When the (110) surface of CoPt4Ni (P4/mmm) (3.8 Å film) is calculated with DFT-PBEsol, the electron work function is 5.6 eV.
We ran DFT-r2SCAN on the (0001) face of Al4CoIr2 (R-3m, rhombohedral) (film 19.9 angstroms in thickness) and found that its electron work function is 4.5 eV.
When the (1 0 0) face of In4SbSe3 (I4/mmm, tetragonal) (film 11.8 angstroms in thickness) is calculated with DFT-PBEsol, the near-Fermi-level density of states (DOS, window half-width ≈ 0.2 eV) is 0.336 states/eV per atom.
We ran DFT-HSE06 on the (100) surface of PdAu2In (I-4m2) (8.2 Å film) (remark: doubtful: it includes the strain energy of another functional's geometry) and found that its γ_surf is 1.0 J m-2.
When CoFeMnV (F-43m, cubic) is calculated with SevenNet-l3i5 (machine-learned potential), the G_VRH is 37.37 GPa, the VRH Young's modulus is 103.5 GPa, the single-crystal elastic constant C11 is 161.4 GPa, the single-crystal elastic constant C12 is 142.6 GPa, the single-crystal elastic constant C44 is 84.65 GPa and the ν_H is 0.384.
When the (11-20) surface of Hf3ZrC2N2 (R3m) (8.1 Å film) is calculated with vdW-DF-cx, the electron work function is 2.9 eV.
We ran WC on Ti2PdSiGe (Pmc21) and found that its near-Fermi-level density of states (DOS, window half-width ≈ 0.4 eV) is 0.643 states/eV per atom.
When Ti2V2O7 (P-1, triclinic) is calculated with DFT (LDA), the magnetization M is 0.4 μB per atom.
We ran SevenNet-l3i5 (machine-learned potential) on the (010) surface of NiAu2CuSn2 (Immm) (8.3 Å film) and found that its γ_surf is 0.7 J m-2.
When the (1 1 0) face of Zn2ZrMg (Fm-3m, cubic) (film 16.1 angstroms in thickness) is calculated with GAM (remark: doubtful: it includes the strain energy of another functional's geometry), the γ_surf is 1.4 J m-2.
When RbICl6 (R-3m, rhombohedral) is calculated with AM05, the direction-averaged hole mass m_h (harmonic mean) is 0.514 m_0.
We ran DFT-PBEsol on the (100) surface of YPd5Al2 (I4/mmm) (10.2 Å film) and found that its near-Fermi-level density of states (DOS, window half-width ≈ 0.2 eV) is 0.411 states/eV per atom.
We ran r²SCAN+D4 on the (10-10) surface of wurtzite CdSe (P63mc) (14.9 Å film) (remark: doubtful: it includes the strain energy of another functional's geometry) and found that its γ_surf is 0.4 J m-2.
When the (100) surface of Cs2CaCl2I2 (I4/mmm) (8.1 Å film) is calculated with DFT-r2SCAN, the γ_surf is 0.2 J m-2.
We ran DFT-PBEsol on the (11-20) surface of UAuSn (P63/mmc) (7.5 Å film) and found that its magnetization M is 1.0 μB per atom.
When Cu2GeS3 (Cmc21, orthorhombic) is calculated with DFT-PBEsol, the average volume per atom is 18 Å3/atom.
When the (11-20) surface of Fe5Si (P-3m1) (3.9 Å film) is calculated with DFT-r2SCAN, the near-Fermi-level density of states (DOS, window half-width ≈ 0.2 eV) is 0.736 states/eV per atom, the electron spin polarization in an energy window around E_F is -43.95 % and the highest spin moment of any atom is 2.779 μB.
In the lab, Mg2GeO4 (Fd-3m) shows a volume of 10.01 Å³/atom (diffraction). When olivine Mg2GeO4 is calculated with SevenNet-0 (machine-learned potential), the average volume per atom is 11 Å3/atom.
When the (11-20) face of IrCr (P-6m2, hexagonal) (film 9.3 angstroms in thickness) is calculated with TM, the electron work function is 4.7 eV.
We ran r²SCAN+rVV10 on Co substituting for Ir in IrRh (R-3m) (1 in 16) (remark: doubtful: it includes the strain energy of another functional's geometry) and found that its substitution energy E_sub is 0.1 eV.
When a neutral Ir vacancy (site 2 of 2) in WTiIr2O8 (Cmm2) (24-atom cell) is calculated with DFT-PBEsol, the near-Fermi-level density of states (DOS, window half-width ≈ 0.4 eV) is 0.396 states/eV per atom.
We ran DFT-PBEsol on the (1 1 0) face of LaOH (F-43m, cubic) (film 6.0 angstroms in thickness) and found that its electron affinity (EA) is 1.3 eV.
When a neutral missing Cl atom (site 1 of 2) in Cs4Cl3Br (I4/mmm, tetragonal) (periodic cell with 32 atoms) is calculated with DFT-r2SCAN, the total spin moment m_s of the cell is 1 μB and the highest spin moment of any atom is 0.015 μB.
When Zr-site Bi in orthorhombic perovskite ZrSrO3 (Pnma, orthorhombic) (site fraction 1/8) is calculated with DFT-HSE06, the computed largest energy gap near the Fermi level is 2.051 eV and the computed electronic gap between occupied and empty levels is 0.000 eV.
We ran PET-OMAD-S (machine-learned potential) on a neutral Li-on-Sb antisite in PdLi2Sb (F-43m, cubic) (vs. pure elements, 32 atoms/cell) and found that its energy of formation is 1.6 eV.
We ran DFT-r2SCAN on a neutral missing Mn atom (next to 12 Mn) in FeMn7 (Fm-3m, cubic) (Fe-rich environment, 32 atoms per supercell) (remark: doubtful) and found that its energy of formation is 1.5 eV.
When a neutral Pt-on-Sb antisite in PtMgLiSb (F-43m, cubic) (vs. pure elements, 32 atoms/cell) is calculated with DFT-HSE06 (remark: doubtful: it includes the strain energy of another functional's geometry), the energy of formation is -0.2 eV.
When the (10-10) face of PtCaGe (P-62m, hexagonal) (film 12.1 angstroms in thickness) is calculated with DFT-r2SCAN, the near-Fermi-level density of states (DOS, window half-width ≈ 0.2 eV) is 0.418 states/eV per atom.
When LiCsTeBr4Cl2 (C2, monoclinic) is calculated with mBEEF (remark: doubtful: the cell isn't fully relaxed), the electron effective mass m* is 1.57 m_0.
We ran DFT-HSE06 on Ba-site Rb in Zn4Ba4N (I4/mmm, tetragonal) (site fraction 1/16) and found that its near-Fermi-level density of states (DOS, window half-width ≈ 0.4 eV) is 0.623 states/eV per atom.
When the (1 1 0) face of ZnNbSc2 (P4/mmm, tetragonal) (film 4.3 angstroms in thickness) is calculated with DFT-HSE06, the computed bandgap energy is 0.0 eV.
When CoFe2Mn2 (Fmmm, orthorhombic) is calculated with PBEsol+DMFT, the maximum dynamically screened moment of a d shell in the paramagnetic state is 1.718 μB and the largest instantaneous d-electron local moment is 2.558 μB.